First-principles data

compound & symmetry & case & method & remark & volume [Å³ per atom] & lab value \\
\hline
Zr3B2 & P4/mbm & - & DFT (PBEsol) & - & 14.7 & - \\
MgCdZn₄P₄ & C2/m, #12 & - & DFT (PBEsol) & - & 17.4 & - \\
bismuth telluride (Bi₂Te₃) & I4₁md, #109 & - & PET-OMat-S (machine-learned potential) & - & 41.4 & Bi2Te3 (R-3m): volume = 33.87 Å³/atom (diffraction) \\
C₂H₆Zn & P2₁/c, #14 & - & r2SCAN+D3(BJ) & doubtful: two programs disagree under rVV10 & 9.3 & - \\
rock-salt mercury sulfide & Fm3̄m, #225 & - & DFT (r2SCAN) & - & 21.0 & HgS (F-43m): volume = 25.05 Å³/atom (diffraction) \\
Cd₂HgZnS₄ & Pm, #6 & biaxially strained by -3% in the (001) plane & DFT-LDA & - & 22.4 & - \\
MgHg₅S₂Te₄ & P3m1, #156 & biaxially strained by -1.2% in the (0001) plane & PBEsol+D3 & - & 29.2 & - \\
BaLaFeNbO₆ & Cm, #8 & - & SevenNet-0 (machine-learned potential) & - & 13.9 & - \\
Pd₆CuAuIn₂ & P1̄, #2 & biaxially strained by -1.6% in the (001) plane & PET-OMat-S (machine-learned potential) & - & 15.9 & - \\
In₂B₂NAs₃ & Amm2, #38 & at 6 gigapascals & DFT (PBEsol) & - & 16.1 & - \\
zinc sulphide (ZnS) & P4₂/mnm, #136 & - & PBEsol+D3(BJ) & - & 19.6 & ZnS (10-layer polytype, P63mc): volume = 19.76 Å³/atom (diffraction) \\
stannite copper zinc germanium sulfide & - & - & DFT (PBEsol) & - & 18.3 & - \\